Simulation summary

As measured, unstrained GaN (P63mc) has a highest zone-centre phonon of 692 cm⁻¹ (300 K, inelastic x-ray scattering). With Tersoff (force field), we obtain for gallium nitride (GaN) (-0.75% biaxial strain in the (0001) plane) (remark: without LO-TO splitting) a highest-frequency Γ mode without LO–TO splitting of 801 cm⁻¹.

Calculations on trigonal GeIn<sub>3</sub>SbSe<sub>7</sub> in P3m1 with rVV10 yield a mean atomic volume of 26 Å^3/atom.

Calculations on orthorhombic Co<sub>3</sub>NiSi<sub>8</sub> in Cmmm with r²SCAN yield a density of states N(E) averaged over approximately E<sub>F</sub> ± 0.4 eV of 0.249 states/eV per atom.

Calculations on GaAlAs2 in Cm with MACE-MPA-0+D3(BJ) (machine-learned potential) yield a mean atomic volume of 23 Å^3/atom.

Calculations on a two-dimensional crystal of tungsten ditelluride (WTe<sub>2</sub>) with GGA-PBE yield a density of states N(E) averaged over approximately E<sub>F</sub> ± 0.2 eV of 0.153 states/eV per atom.

With GGA-PBE, we obtain for trigonal Sr<sub>2</sub>H<sub>3</sub>I in P-3m1 (+1% uniaxial strain along [1-100]) (remark: doubtful) an electron effective mass m* of 0.57 m_0.

Measurements on Sr2NCl (R-3m) find a volume of 22.81 Å³/atom (diffraction). Calculations on Sr2NCl in R-3m with LDA yield a mean atomic volume of 21 Å^3/atom.

As measured, Al (Fm-3m) has a C44 of 28.5 GPa (single crystal, 293 K, ultrasonic). Calculations on aluminum (Al) with LDA yield an elastic tensor component C<sub>44</sub> of 33.07 GPa.

As measured, HfCo2 (C15, Fd-3m) has a = 6.896 Å (298 K). Calculations on C15 HfCo2 in Fd-3m (spins ferromagnetic) with GGA-PBE yield a unit-cell parameter a of 6.867 Å, a ρ<sub>calc</sub> of 12.16 g/cm³ and a mean distance to the closest neighbouring atom of 2.567 Å.

Calculations on Ta2ZnSi in Pmmm with GGA-PBE (remark: without LO-TO splitting) yield a highest-frequency Γ mode without LO–TO splitting of 320 cm⁻¹.

With r²SCAN, we obtain for Ir6GeSi2 in P-6 a density of states N(E) averaged over approximately E<sub>F</sub> ± 0.2 eV of 0.931 states/eV per atom.

With LDA, we obtain for rhombohedral ZrTiC in R3m a density of states N(E) averaged over approximately E<sub>F</sub> ± 0.2 eV of 0.563 states/eV per atom and a Fermi-surface average of v<sub>F</sub> of 3.156 10⁵ m/s.

Calculations on tetragonal Tl<sub>2</sub>SbBi in P4/mmm with PBE+D3(BJ) yield a density of states N(E) averaged over approximately E<sub>F</sub> ± 0.2 eV of 0.467 states/eV per atom.

Calculations on orthorhombic W<sub>2</sub>MoO<sub>9</sub> in Cmmm with PET-OMat-S (machine-learned potential) yield a lowest optical-branch frequency at the BZ center (negative for an imaginary mode) of -326.1 cm⁻¹.

With EAM (force field), we obtain for rhombohedral Co<sub>2</sub>PdNi<sub>4</sub> in R-3m (+1.2% biaxial strain in the (0001) plane) a strain energy per atom of 3.330 meV per atom and an avg. in-plane stress (+ = tension) of 3.648 GPa.

With GGA-PBE, we obtain for half-Heusler TaFeSb (-3% uniaxial strain along [110]) a static dielectric constant ε<sub>0</sub> of 36.